Calculated properties

DFT (r2SCAN) gives NiInSn intermetallic (space group No. 139) (with the lattice vectors of NiAuSn) (remark: without LO-TO splitting) a highest zone-center phonon frequency of 225 cm-1.

DFT (PBEsol) predicts that NbTiMo4 (space group Cmm2) (remark: without LO-TO splitting) has a highest zone-center phonon frequency of 258 cm-1.

HSE06+D3 gives BCl (space group No. 137) (remark: without LO-TO splitting) a highest zone-center phonon frequency of 1390 cm-1. When it is measured, the highest zone-centre phonon is 1302 cm⁻¹ (Raman and infrared spectroscopy).

SG4 predicts that Hf2SiO (space group P63/mmc) (+1.5% biaxial strain in the (0001) plane) (remark: without LO-TO splitting) has a highest zone-center phonon frequency of 453 cm-1.

DFT (PBEsol) predicts that Y₂ZnIn intermetallic (space group No. 225) ((110) plane strained biaxially by +1.5%, remaining dimensions unchanged) (remark: without LO-TO splitting) has a highest zone-center phonon frequency of 151 cm-1.

DFT (r2SCAN) predicts that SnGeN2 (space group I-42d) (on the lattice of ZnGeN2) (remark: without LO-TO splitting) has a highest zone-center phonon frequency of 985 cm-1.

SevenNet-l3i5+D3(BJ) (machine-learned potential) predicts that Sn₃S₂Se₄ (space group No. 156) (-0.5% [0001] uniaxial strain) (remark: without LO-TO splitting) has a highest zone-center phonon frequency of 298 cm-1.

DFT (PBEsol) gives Ga₂AlSb₂As (space group No. 44) (remark: without LO-TO splitting) a highest zone-center phonon frequency of 326 cm-1.